| compound | symmetry | case | theory | remark | result | observed |
|---|---|---|---|---|---|---|
| Ta2RuN3 | P-6, #174 | on the lattice of Ta2NbN3 | revPBE | - | computed band gap 0.00 eV | - |
| CdMgS2 | R3m | +1% biaxial strain in the (0001) plane | SevenNet-0 (machine-learned potential) | - | energy relative to the unstrained cell 1.453 meV/atom; mean in-plane stress, positive in tension 0.938 GPa | - |
| cubic CsPbBr3 | Pm-3m | +2% biaxial strain in the (111) plane, other dimensions held | AM05 | doubtful | energy relative to the unstrained cell 3.905 meV/atom | - |
| BiNbO4 | Cmmm, #65 | - | PBEsol | - | energy of formation -2.07 eV per atom | - |
| HfZrWN3 | P3m1, #156 | - | MACE-MPA-0 (machine-learned potential) | - | shear modulus (Hill average) 99.24 GPa; Young's modulus (Hill average) 265.0 GPa; elastic constant C11 410.6 GPa; elastic constant C12 208.1 GPa; elastic constant C13 206.4 GPa; elastic constant C33 351.9 GPa | - |
| H4NiO2BrCl | Cm, #8 | - | MS2 | doubtful: it includes the strain energy of another functional's geometry | energy of formation -0.93 eV per atom | - |
| Li2InPb | Fm-3m, #225 | +3% biaxial strain in the (001) plane | PBEsol | - | energy relative to the unstrained cell 4.455 meV/atom; mean in-plane stress, positive in tension 1.038 GPa | - |
| Fe2S3 | R-3c, #167 | -3% uniaxial strain along [0001] | PBEsol | - | energy relative to the unstrained cell 6.147 meV/atom; uniaxial stress, positive in tension -5.042 GPa | - |
| 2H-SiC | P63mc | -0.75% biaxial strain in the (0001) plane | r2SCAN | - | hole mass (harmonic mean over directions) 0.680 m_e; energy relative to the unstrained cell 2.331 meV/atom; mean in-plane stress, positive in tension -4.890 GPa | SiC (6H, P63mc): hole mass 1 m_e (p-type, Hall measurements) |
| YGe2SbTe5 | P3m1, #156 | - | HSE03 | - | computed band gap 0.65 eV | - |
| Ba2ZrSnO6 | P4/mmm, #123 | +2.4% biaxial strain in the (001) plane, other dimensions held | rigid-ion Morse (force field) | - | energy relative to the unstrained cell 19.53 meV/atom; mean in-plane stress, positive in tension 8.412 GPa | - |
| CaZnAsI | Pmm2, #25 | - | PBEsol | - | mean electron mass 0.20 electron masses | - |
| MoFeNi2 | Pmmm | - | MACE-MPA-0 (machine-learned potential) | - | energy of formation 0.03 eV per atom | - |
| In3GaP4 | P-43m | -1% uniaxial strain along [111] | PBEsol | - | energy relative to the unstrained cell 0.903 meV/atom; uniaxial stress, positive in tension -1.166 GPa | - |
| Sr2HfGeO6 | Fm-3m, #225 | on the lattice of Sr2HfSnO6 | revPBE | - | hole mass (harmonic mean over directions) 1.293 m_e | - |
| Y2CdSe4 | P3m1 | - | LDA | doubtful: the gap is so narrow that the bands may be inverted | hole mass (harmonic mean over directions) 1.339 m_e | - |
| Pt3SeS5 | P3m1, #156 | +3% biaxial strain in the (0001) plane | rev-vdW-DF2 | - | lattice constant a 3.725 Å; lattice constant c 13.97 Å; density 8.158 g/cm³; mean distance to the nearest neighbour 2.449 Å; shortest distance from Pt to its first shell of neighbours 2.438 Å; longest distance from Pt to its first shell of neighbours 2.512 Å | - |
| CuAu-I-type GaAs0.5Sb0.5 | - | +1% uniaxial strain along [001] | CHGNet 0.3.0+D3(BJ) (machine-learned potential) | - | volume 25.2 Å³ per atom | - |
| ordered Mg0.5Cd0.5GeO3 | R3, #146 | - | PBEsol | - | computed smallest direct gap 2.345 eV | - |
| ordered WSe0.75Te1.25 | Pm, #6 | - | LDA | - | density of states within about 0.4 eV of the Fermi level 0.274 states/eV per atom | - |
| KLaCrO3 | C2 | - | CHGNet 0.3.0 (machine-learned potential) | - | volume 15.6 Å³ per atom | - |
| ZrTaC | P3m1, #156 | - | SevenNet-l3i5 (machine-learned potential) | - | volume 15.6 Å³ per atom | - |
| PtZnSi | F-43m, #216 | - | r2SCAN | - | density of states within about 0.2 eV of the Fermi level 0.371 states/eV per atom; mean Fermi velocity 10.61 10⁵ m/s | - |
| HfNbCN | R3m, #160 | - | revTPSS | doubtful: it includes the strain energy of another functional's geometry | energy of formation -1.25 eV per atom | - |
| rock-salt TiN | Fm-3m | - | rSCAN | - | density of states within about 0.2 eV of the Fermi level 0.406 states/eV per atom; mean Fermi velocity 7.343 10⁵ m/s | - |
| PtTiMo2Te8 | Pmm2, #25 | - | rVV10 | - | density of states within about 0.4 eV of the Fermi level 0.660 states/eV per atom | - |
| CoMoSi4 | Cmme, #67 | - | MACE-MPA-0 (machine-learned potential) | without LO-TO splitting | top optical phonon 379 cm⁻¹ | - |
| ZrSiGe2 | P3m1, #156 | - | LDA | - | density of states at the Fermi level 0.300 states/eV per atom; mean Fermi velocity 1.912 10⁵ m/s | - |
| ScTiC2 | R-3m, #166 | +2% uniaxial strain along [0001], other dimensions held | PBE | - | density of states within about 0.2 eV of the Fermi level 0.449 states/eV per atom; mean Fermi velocity 5.420 10⁵ m/s; energy relative to the unstrained cell 4.722 meV/atom; uniaxial stress, positive in tension 6.518 GPa | - |
| Ti3Pd4NiSi8 | Pm | -1.5% uniaxial strain along [100] | PBE | - | longest distance from Si to its first shell of neighbours 3.032 Å; mean transverse strain 0.607 % | - |
| ordered NiGe0.25Si0.75 | Pm, #6 | - | r2SCAN | doubtful | density of states at the Fermi level 0.241 states/eV per atom | - |
| KMgBi | P4/nmm, #129 | - | PBEsol | - | computed band gap 0.46 eV | band gap 0.02 eV (single crystal, 5.2 K, scanning tunnelling spectroscopy) |